Computed values

Task: estimate the GGA-PBEsol result for the (110) surface of NbMoCr2N2 (P4mm) (6.4 Å film) (remark: doubtful).
Answer: work function 4.09 eV

Q: What does r²SCAN give for a 2D sheet of C (R-3m) (4-layer slab) (remark: doubtful)?
A: The work function is 4.34 eV.
When C (graphene, P63/mmc) is measured, the work function is 4.34 eV (monolayer, film).

Task: estimate the optB88-vdW result for a BaNi2As2(001) slab (C2/m) (film 3.9 angstroms in thickness).
Answer: work function 4.58 eV

Q: What does PBE+D4 give for a θ-Al2Cu(101) slab (film 7.5 angstroms in thickness)?
A: The work function is 4.62 eV.

Q: What does GGA-PBE give for the (001) surface of CdSb4 (P21/c) (18.1 Å film)?
A: The work function is 4.74 eV.

Task: estimate the GGA-PBEsol result for a (001) film of HfSi2 (about 9 Å thick, with Zr for the outermost Hf).
Answer: work function 4.31 eV

Q: What does r2SCAN+D3(BJ) give for the (110) surface of CsCl-type LiAg (Pm-3m) (8.9 Å film)?
A: The work function is 3.40 eV.

Task: estimate the r2SCAN+rVV10 result for a sheet of NbWTe4 (Cm) (2 layers).
Answer: work function 5.10 eV

Task: estimate the GGA-PBE result for a (111) film of PtNi3 (about 8 Å thick, with Ge for the outermost Pt).
Answer: work function 4.90 eV

Q: What does PBE+D3(BJ) give for a BeAlB(110) slab (F-43m) (film 8.7 angstroms in thickness)?
A: The work function is 4.53 eV.

Q: What does GGA-PBEsol give for a Si3CGe2(11-20) slab (P3m1) (film 7.3 angstroms in thickness)?
A: The work function is 4.70 eV.

Q: What does r2SCAN+D3(BJ)-ATM give for a 2D sheet of 1T-TiSe2 (P-3m1) (2-layer slab)?
A: The work function is 5.50 eV.

Task: estimate the DFT-LDA result for a slab model of the (100) surface of Y3Ag2 (thickness ≈ 8 Å).
Answer: work function 3.61 eV

Q: What does HSE06+D3(BJ)-ATM give for a slab model of the (100) surface of VO2 (about 11 Å thick, with selenium in place of the outermost oxygen) (remark: doubtful: this k-mesh is coarse for a metal)?
A: The work function is 5.79 eV.

Task: estimate the GGA-PBEsol result for the (010) surface of NbWMoC3 (Amm2) (8.9 Å film).
Answer: work function 4.24 eV

Q: What does PBEsol+D3(BJ)-ATM give for a 2D sheet of TlGaTeS (R3m) (4-layer slab)?
A: The work function is 4.44 eV.

Task: estimate the HSE result for a (010) film of PtAuSn8 (about 12 Å thick (on the ordered crystal's own axes)) (remark: doubtful: this k-mesh is coarse for a metal).
Answer: work function 4.20 eV

Q: What does r²SCAN give for Al_Sb^0 in a sheet of AlSb (supercell of 36 atoms) (remark: doubtful)?
A: The work function is 4.13 eV.

Q: What does DFT-LDA give for As_Se (next to 3 Sb) in a sheet of GeSb2Se4 (+2.4% in-plane biaxial strain, 25% As doping) (remark: doubtful)?
A: The work function is 5.75 eV.

Task: estimate the PW91 result for C_Cl^0 (site 1 of 2) in a sheet of Sc4COCl4 (supercell of 20 atoms) (remark: doubtful).
Answer: work function 4.65 eV

Q: What does PBE+D3(BJ) give for a 2D sheet of 3R-MoSSe (R3m) (4-layer slab) (remark: doubtful)?
A: The work function is 3.61 eV.

Task: estimate the GGA-PBE result for a (001) film of WSi2 (about 12 Å thick).
Answer: work function 4.48 eV

Task: estimate the PBE+D3(BJ) result for a CaZn2Si2(100) slab (Imm2) (film 6.1 angstroms in thickness).
Answer: work function 3.83 eV

Task: estimate the GGA-PBE result for the (11-20) surface of RhCo2 (P-3m1) (6.5 Å film).
Answer: work function 4.42 eV

Task: estimate the DFT-LDA result for a CuPt(110) slab (P4/mmm) (film 7.8 angstroms in thickness).
Answer: work function 5.59 eV

Q: What does GGA-PBEsol give for a L12 Fe3Pt(111) slab (film 8.6 angstroms in thickness)?
A: The work function is 4.92 eV.

Q: What does r²SCAN give for a RuCoSi2(001) slab (P21) (film 9.1 angstroms in thickness)?
A: The work function is 4.46 eV.

Q: What does GGA-PBEsol give for a W2MoSi6(100) slab (C2/m) (film 3.9 angstroms in thickness)?
A: The work function is 4.76 eV.

Task: estimate the r²SCAN result for a C54 TiGe2(010) slab (film 10.7 angstroms in thickness).
Answer: work function 4.68 eV

Task: estimate the DFT-LDA result for an AgCuAl(100) slab (Imm2) (film 9.1 angstroms in thickness).
Answer: work function 4.55 eV

Q: What does GGA-PBEsol give for a TiNb(110) slab (I41/amd) (film 6.8 angstroms in thickness)?
A: The work function is 4.65 eV.

Q: What does DFT-LDA give for a Ge2SiC(11-20) slab (R3m) (film 8.8 angstroms in thickness)?
A: The work function is 4.71 eV.